compound & space group & case & theory & computed lowest direct bandgap [eV] & observed \\
\hline
orthorhombic WMoS₄ & Pmma & at 4 GPa & PBE+D3(BJ) & 1.291 & Mo0.5W0.5S2 (alloy, 2H, P63/mmc) at ambient pressure: smallest direct gap = 1.94 eV (80 K, reflectance spectroscopy) \\
orthorhombic Sn₂GeSiO₈ & Imm2 & -3.6% biaxial strain in the (001) plane & DFT-PBE & 1.642 & - \\
AuScO2 & R-3m & - & PW91 & 2.160 & - \\
tetragonal Na₂TaNbO₆ & P4/mmm & - & DFT-PBEsol & 2.001 & - \\
tetragonal CsRb₃I₂Br₂ & I4/mmm & - & DFT (LDA) & 3.658 & - \\
monoclinic Lu₂GaAlO₆ & C2/m & - & HSE06@PBE & 5.639 & - \\
Hf3SnO8 & P-4m2 & - & GW (G₀W₀@PBE) & 4.058 & - \\
orthorhombic Sc₂O₃ & Pna2₁ & - & DFT-HSE06 & 6.039 & Sc2O3 (bixbyite, Ia-3): band gap = 6.3 eV \\
monoclinic PbGa₂O₄ & Cc & +1.5% biaxial strain in the (001) plane, other dimensions held & DFT-PBEsol & 3.408 & - \\
B1 NaH & - & - & HSE06@PBE & 5.754 & - \\
hexagonal In₂GaAlO₆ & P6̄m2 & +2% biaxial strain in the (11-20) plane & GW (G₀W₀@PBE) & 3.475 & - \\
scheelite HfGeO₄ & - & +2.25% uniaxial strain along [110], other dimensions held & HSE06@PBE & 5.668 & - \\